[r2SCAN+rVV10] Zn3RhAs3 [R-3, rhombohedral]: volume = 16.5 Å³/atom
[a test of r2SCAN's magnetic order (no splitting calculated)] CoTeO4 [P2_1/c, monoclinic]: mean altermagnetic splitting in HSE06 = 0.000 eV
[HSE06] Fe3LaO6 [Iba2, orthorhombic]: theoretical band gap = 3.20 eV
[r2SCAN] LiNa2KGe2Si2 (011) [Pnma, orthorhombic]: surface energy = 0.39 J/m2
[the RPA on a reaction (on r2SCAN's orbitals, with some energies from r2SCAN)] AlMnF7 [Imma, orthorhombic], reaction: cathode_Li (remark: from its rivals and with the correction of another form of a product): mean voltage with Li down to 1.5 V by the RPA = 3.58 V
[r2SCAN] SmLaSiO5 [C2/c, monoclinic]: volume = 14.0 Å³/atom
[r2SCAN+rVV10] NiMo5P2 [P1, triclinic], without spin polarization: density = 9.10 g/cm³, cohesive energy = 5.59 eV/atom, states at Fermi level = 0.65 per eV per atom
[r2SCAN+rVV10] RuNb2O7 [C2/c]: theoretical least direct gap = 0.39 eV
[r2SCAN] GaTi2N [P6_3/mmc, hexagonal]: theoretical band gap = 0.00 eV
[r2SCAN] Ti6NiN7 (010) [C2/m, monoclinic]: surface energy = 1.51 J/m2
[r2SCAN] V5Ge3 [P4/mmm, tetragonal]: volume = 14.1 Å³/atom [measured: V5Ge3 (P63/mcm): volume 14.23 Å³/atom (diffraction)]
[r2SCAN+rVV10] AsTe3 [Ia-3d]: density = 6.67 g/cm³, energy above competing phases = 100 meV/atom, cohesive energy = 2.55 eV/atom, states at Fermi level = 0.51 per eV per atom
[r2SCAN] SbO2 [C2, monoclinic]: magnetic moment = 0.00 μB/atom
[HSE06] Be3CaO4 [P-62c, hexagonal]: theoretical band gap = 5.48 eV
[r2SCAN+rVV10] Mo3GaSe3 [P-3, trigonal]: magnetic moment = 0.00 μB/atom
[r2SCAN] Ni3Co3C [P-31m, trigonal]: bulk modulus = 205 GPa
[r2SCAN] Fe2Mn3Ge [P2/c, monoclinic]: magnetic moment = 0.00 μB/atom
[r2SCAN] Ir3Mn2ScSi3 [Pnma, orthorhombic]: bulk modulus = 175 GPa
[r2SCAN] AuMnSi2 [Pmm2, orthorhombic] (remark: the magnetic order is undecided): largest atomic moment = 4.31 μB, magnetisation = 0.15 T, size of the spin polarisation at Fermi level = 12 %, lead of parallel spins over the best other order = -7 meV per magnetic atom
[r2SCAN+rVV10] Au2NaCs [R-3m, rhombohedral]: density = 7.17 g/cm³, cohesive energy = 2.63 eV/atom, states at Fermi level = 0.073 per eV per atom
[r2SCAN] MnMoZr [Imma, orthorhombic]: bulk modulus = 149 GPa
[r2SCAN+rVV10] MoAu4Te4 [P1, triclinic]: magnetic moment = 0.00 μB/atom
[r2SCAN] HgAuCaNaAs2 [P2_1/m, monoclinic]: volume = 23.4 Å³/atom
[r2SCAN+rVV10] Li6SbOF [F-43m, cubic]: formation energy = -1.52 eV/atom
[r2SCAN] NbLa2O4 [Cm, monoclinic]: density = 6.62 g/cm³, energy above competing phases = 94 meV/atom, cohesive energy = 6.87 eV/atom, states at Fermi level = 0.09 per eV per atom
[HSE06] Fe2NiO4 [Ima2, orthorhombic]: largest atomic moment = 4.01 μB, magnetisation = 0.00 T, lead of parallel spins over the best other order = -180 meV per magnetic atom [measured: Fe2NiO4 (inverse spinel, Fd-3m): ordered moment 4.73 μB (for Fe, octahedral B site, neutron diffraction); Fe2NiO4 (spinel, Fd-3m): saturation magnetisation 0.34 T (293 K)]
[r2SCAN] IrAu3OF4 [P-3, trigonal] (remark: the magnetic order is undecided): magnetic moment = 0.08 μB/atom
[r2SCAN] Mn3Cr2H5 (01-11) [P-3m1, trigonal]: surface energy = 1.26 J/m2
[r2SCAN+rVV10] Mn2SBr2 [Cmcm, orthorhombic]: largest atomic moment = 4.13 μB, magnetisation = 0.00 T, lead of parallel spins over the best other order = -219.9 meV per magnetic atom
[r2SCAN+U] MgCuO2 [I4_1/amd, tetragonal]: theoretical band gap = 2.04 eV
[r2SCAN] Sn3AlMn8Nb3Ta [Pm-3m, cubic]: bulk modulus = 119 GPa
[r2SCAN] NiCs2O3 [Cmcm, orthorhombic]: bulk modulus = 32 GPa